Calculated properties

Crystal & Symmetry & Theory & Remark & Result & experiment \\
\hline
GaAs(110)/K$_2$SiF$_6$(110) interface & - & r2SCAN+rVV10 with HSE06 band edges & - & valence band discontinuity ΔE$_v$ (positive if higher in GaAs) 5.98 eV; conduction band discontinuity ΔE$_c$ (positive if higher in GaAs) -2.91 eV & - \\
P4mm BaTiO3(100) on P63mc ZnS(10-10) [4H polytype] & - & r2SCAN+rVV10 with HSE06 band edges & - & valence band discontinuity ΔE$_v$ (positive if higher in BaTiO$_3$) 0.415 eV; conduction band discontinuity ΔE$_c$ (positive if higher in BaTiO$_3$) 0.257 eV & - \\
Fd-3m MgIn2S4(100) on F-43m GaAs(100) & - & r2SCAN+rVV10 & - & closest atomic contact across the interface 2.32 Å & - \\
film of Mg$_2$SiO$_4$(100) on Ho$_2$O$_2$Se(01$\bar{1}$1) & - & r2SCAN+rVV10 & - & work per unit area to separate the interface into two free surfaces 0.937 J/m²; closest atomic contact across the interface 1.94 Å; dipole-induced potential shift at the interface -0.423 eV & - \\
Rb$_2$S(111)/Ge(111) interface, fit 3 & - & r2SCAN+rVV10 with HSE06 band edges & - & valence band discontinuity ΔE$_v$ (positive if higher in Rb$_2$S) -0.555 eV; conduction band discontinuity ΔE$_c$ (positive if higher in Rb$_2$S) 1.73 eV & - \\
rock salt CaO & Fm$\bar{3}$m & r2SCAN+rVV10 & - & interfacial adhesion work W$_{adh}$ with Ag(111) at the r²SCAN+rVV10 level 0.73 J/m²; Ag(111) interface energy σ$_{int}$ from r2SCAN+rVV10 1.38 J/m²; r2SCAN+rVV10 wetting ratio with Ag(111) 0.31 & - \\
film of Ca$_4$As$_2$O(001) on trigonal SiO$_2$(01$\bar{1}$1) & - & r2SCAN+rVV10 & - & closest atomic contact across the interface 2.09 Å & - \\
film of BaMg$_2$P$_2$(0001) on GaSb(111)A & - & r2SCAN+rVV10 & - & work per unit area to separate the interface into two free surfaces 1.09 J/m²; closest atomic contact across the interface 2.46 Å; dipole-induced potential shift at the interface -1.14 eV & - \\
ferroelectric LiNbO3 & R3c & r2SCAN & - & average volume per atom 10.6 Å³ per atom & volume = 10.63 Å³/atom (293 K, diffraction) \\
amorphous Nd2O3 on GaN & - & r2SCAN & a learned potential made the glass & gate dielectric density 6.47 g/cm³; relative permittivity of the insulating film at optical frequencies 4.08 & - \\
TiAlN$_2$(110) [rock salt (100)]/Sb$_2$Se$_3$(101), fit 2 & - & r2SCAN+rVV10 with HSE06 band edges & this method failed a lab check: a barrier's change between two metals on one substrate & n-type SBH -0.0619 eV; p-type SBH 1.40 eV & - \\
Al2 Au2 Nd1 & P4/nmm & r2SCAN & - & energy liberated by reaction with solid Al 0.31 eV per Al atom; first-step mass gain due to Al uptake 6.8 % & - \\